{"compound": "EuICl", "space_group": "Pnma", "method": "r²SCAN+rVV10", "mass density [g/cm³]": 5.90, "energy relative to competing phases [meV per atom]": -36, "cohesive energy Ec [eV per atom]": 4.10}
{"compound": "Zr2CS MAX phase", "method": "r2SCAN meta-GGA", "volume [A^3/atom]": 15.5, "measured": "volume = 15.12 Å³/atom (diffraction)"}
{"compound": "La6Mn4Co9Sb", "space_group": "I4/mcm", "method": "r2SCAN meta-GGA", "volume [A^3/atom]": 19.9}
{"compound": "CsZrF5", "space_group": "P4/mmm", "method": "r2SCAN meta-GGA", "net magnetic moment μ [μB per atom]": 0.00}
{"compound": "Rb2TiI2Br4", "space_group": "I4/mmm", "method": "r²SCAN+rVV10", "net magnetic moment μ [μB per atom]": 0.00}
{"compound": "LuHfC", "space_group": "P3m1", "method": "r2SCAN meta-GGA", "maximum local moment m_max [μ_B]": 0.31, "spontaneous magnetization [T]": 0.11, "magnitude of the spin polarization at the Fermi level [%]": 9, "magnetic energy difference ΔE = E_other − EFM (lowest-energy other order) [meV per magnetic atom]": 2}
{"compound": "TiCr2H6", "space_group": "Immm", "system": "no spin", "method": "r2SCAN meta-GGA", "compression modulus [GPa]": 183}
{"compound": "Mn2O3(OH)", "space_group": "P21/m", "method": "r²SCAN+U", "net magnetic moment μ [μB per atom]": 0.00}
{"compound": "K2PdTe2", "space_group": "Immm", "method": "optB86b-vdW", "theoretical electronic band gap [eV]": 0.38}
{"compound": "ScRu3Sn2", "space_group": "P-3m1", "method": "r2SCAN meta-GGA", "mass density [g/cm³]": 9.99, "energy relative to competing phases [meV per atom]": -38, "cohesive energy Ec [eV per atom]": 5.38, "DOS at EF [per eV per atom]": 0.29}
{"compound": "Rb2TcOF4", "space_group": "Immm", "method": "r2SCAN meta-GGA", "maximum local moment m_max [μ_B]": 1.18, "spontaneous magnetization [T]": 0.00}
{"compound": "ZrVW", "space_group": "P-4m2", "method": "DFT (PBE)", "compression modulus [GPa]": 177}
{"compound": "Ca2SiB7", "space_group": "Cmmm", "method": "r2SCAN meta-GGA", "net magnetic moment μ [μB per atom]": 0.00}
{"compound": "LiCu2SbS4", "space_group": "I-42m", "method": "HSE06 hybrid DFT", "theoretical electronic band gap [eV]": 1.50}
{"compound": "VO(OH)", "space_group": "Pnma", "method": "r²SCAN+rVV10", "volume [A^3/atom]": 8.6}
{"compound": "CrVWO6", "space_group": "P42nm", "method": "r²SCAN+U", "mass density [g/cm³]": 6.71, "energy relative to competing phases [meV per atom]": -2}
{"compound": "Y3Pt4In4", "space_group": "Immm", "method": "DFT (PBE)", "elastic shear modulus [GPa]": 28.2, "Young's modulus (Y) [GPa]": 77}
{"compound": "Li6BeSi2", "space_group": "P3m1", "method": "DFT (PBE)", "formation energy per atom [eV per atom]": -0.20}
{"compound": "ScMnNiSb2", "space_group": "I212121", "method": "r2SCAN meta-GGA", "mass density [g/cm³]": 6.39, "energy relative to competing phases [meV per atom]": 114, "cohesive energy Ec [eV per atom]": 3.97, "DOS at EF [per eV per atom]": 0.35}
{"compound": "SrGaGe", "space_group": "P63/mmc", "method": "r2SCAN meta-GGA", "formation energy per atom [eV per atom]": -0.64}
{"compound": "NaCu2O2", "space_group": "Pnma", "method": "r²SCAN+rVV10", "volume [A^3/atom]": 11.6}
{"compound": "KBa2CrTe5", "space_group": "P21/m", "method": "r²SCAN+rVV10", "volume [A^3/atom]": 33.6}
{"compound": "LuCd2TaO6", "space_group": "P21/c", "method": "HSE06 hybrid DFT", "volume [A^3/atom]": 12.6}
{"compound": "ordered KGe0.5Si0.5", "space_group": "C2/c", "method": "HSE06 hybrid DFT", "theoretical minimum direct band gap [eV]": 1.79}